| Formula | Symmetry | Case | Method | Remark | Result | measured |
|---|---|---|---|---|---|---|
| HfZr2TiO8 | C2/m | neutral Zr vacancy, 36-atom cell | DFT-PBEsol | - | calculated widest gap near the Fermi level 2.591 eV; calculated gap between filled and empty levels 0.000 eV | - |
| Cs2IrOCl5 | Cmcm | neutral Cl interstitial, 36-atom cell | DFT-HSE06 | doubtful | calculated widest gap near the Fermi level 1.911 eV | - |
| RuK2Br6 | C2/m, No. 12 | - | LC-ωPBE | doubtful | calculated widest gap near the Fermi level 7.025 eV | - |
| ordered CdS0.2Te0.8 | Cm, No. 8 | - | RS-DDH | - | calculated widest gap near the Fermi level 1.284 eV; calculated gap between filled and empty levels 1.284 eV | - |
| AgCN4H4 | P-1, No. 2 | neutral N-on-Ag antisite defect, 40-atom supercell | DFT (LDA) | - | calculated widest gap near the Fermi level 2.288 eV; calculated gap between filled and empty levels 0.372 eV | - |
| KInTe2 | I4/mcm | neutral K vacancy, 32-atom cell | HSE12 | - | calculated widest gap near the Fermi level 1.755 eV; largest spin moment on one atom 0.051 μB | - |
| ordered In0.5Ga0.5Se | R3m, No. 160 | substitutional Cd on the Ga site (site 1 of 2), on 1 of 8 sublattice sites | r2SCAN+D3(BJ) | - | calculated widest gap near the Fermi level 0.691 eV; calculated gap between filled and empty levels 0.000 eV | - |
| Ag2Te3Mo3O16 | C2, No. 5 | neutral Te self-interstitial, 24-atom supercell | DFT-PBEsol | - | calculated widest gap near the Fermi level 1.180 eV; calculated gap between filled and empty levels 0.000 eV | undoped Ag2Te3Mo3O16 (C2): band gap = 2.85 eV |
| CaMnGe2O7 | C2 | - | DFT-r2SCAN | - | calculated widest gap near the Fermi level 1.696 eV; calculated gap between filled and empty levels 1.696 eV | - |
| ordered Cd0.25Zn0.75O | P2_1, No. 4 | - | DFT-HSE06 | - | calculated widest gap near the Fermi level 2.001 eV; calculated gap between filled and empty levels 2.001 eV | Cd0.25Zn0.75O (alloy, P63mc): band gap = 2.46 eV (film, near-band-edge luminescence) |
| Mg3Zn3S4Se2 | P3m1 | Ga substituting for Zn (site 2 of 3), 1 in 12 | DFT-PBEsol | doubtful: the moment doesn't fit the electron count, so bands are partly filled on this k-mesh | calculated widest gap near the Fermi level 1.167 eV; calculated gap between filled and empty levels 0.000 eV | - |
| Pt2Sn3S10 | P-3m1, No. 164 | neutral Sn-on-Pt antisite defect, 45-atom supercell | HSE06+D3(BJ) | - | calculated widest gap near the Fermi level 1.381 eV; calculated gap between filled and empty levels 1.381 eV | - |
| Al2FeBiO6 | R3, No. 146 | neutral vacant O site (3-fold site), 40-atom supercell | r2SCAN+rVV10 | not the ground state; doubtful: a label or description may not fit the structure that was computed | calculated widest gap near the Fermi level 1.128 eV; calculated gap between filled and empty levels 0.000 eV | - |
| ZnCd3Se2Te2 | Pmm2, No. 25 | neutral Cd-on-Te antisite defect (next to 4 Cd), 32-atom supercell | LC-ωPBE | - | calculated widest gap near the Fermi level 4.716 eV; calculated gap between filled and empty levels 4.716 eV | - |
| Cd2BeSeTe2 | Imm2, No. 44 | neutral Cd-on-Te antisite defect (next to 4 Cd), 30-atom supercell | MN12-SX | - | calculated widest gap near the Fermi level 1.750 eV; calculated gap between filled and empty levels 1.750 eV | - |
| Zn2CdMg3Te6 | P1, No. 1 | substitutional S on the Te site (site 5 of 6), on 1 of 24 sublattice sites | optPBE-vdW | - | calculated widest gap near the Fermi level 1.489 eV; calculated gap between filled and empty levels 1.489 eV | - |
| Hf3S5Te | P31m, No. 157 | neutral vacant Hf site, 54-atom supercell | DFT-PBEsol | doubtful: the cell, or its vacuum, may be too small for this result | calculated widest gap near the Fermi level 0.694 eV; calculated gap between filled and empty levels 0.000 eV | - |
| thortveitite-type Ca2As2O7 | C2/m, No. 12 | - | DD-RSH-CAM | - | calculated widest gap near the Fermi level 8.326 eV; calculated gap between filled and empty levels 8.326 eV | - |
| stannite SnCdCu2Se4 | I-42m, No. 121 | substitutional Co on the Cu site, on 1 of 8 sublattice sites | DFT-HSE06 | doubtful: the moment doesn't fit the electron count, so bands are partly filled on this k-mesh | calculated widest gap near the Fermi level 0.531 eV; calculated gap between filled and empty levels 0.000 eV; net spin moment of the cell 2.745 μB; largest spin moment on one atom 2.504 μB | undoped SnCdCu2Se4 (tetragonal, I-42m): band gap = 0.89 eV |
| AlGaBeSe4 | I-4, No. 82 | substitutional Pb on the Al site, on 1 of 8 sublattice sites | DFT-HSE06 | - | calculated widest gap near the Fermi level 0.829 eV; calculated gap between filled and empty levels 0.268 eV; largest spin moment on one atom 0.119 μB | - |
| ordered MgSe0.5Te0.5 | R3m, No. 160 | neutral vacant Te site, 52-atom supercell | DFT-HSE06 | - | calculated widest gap near the Fermi level 2.070 eV; calculated gap between filled and empty levels 2.070 eV | - |
| Se | P2_12_12_1, No. 19 | neutral lattice vacancy (site 4 of 4), 32-atom supercell | r2SCAN+D3(BJ) | - | calculated widest gap near the Fermi level 1.611 eV; calculated gap between filled and empty levels 1.611 eV | undoped Se (P3121): band gap = 1.8 eV (298 K) |
| MgCd2Se3 | P1 | - | DFT-PBEsol | - | calculated widest gap near the Fermi level 0.995 eV; calculated gap between filled and empty levels 0.995 eV | - |
| K2MgH4Cr2O10 | P-1, No. 2 | substitutional Ta on the Cr site, on 1 of 6 sublattice sites | DD-r2SCANH | doubtful | calculated widest gap near the Fermi level 4.824 eV | - |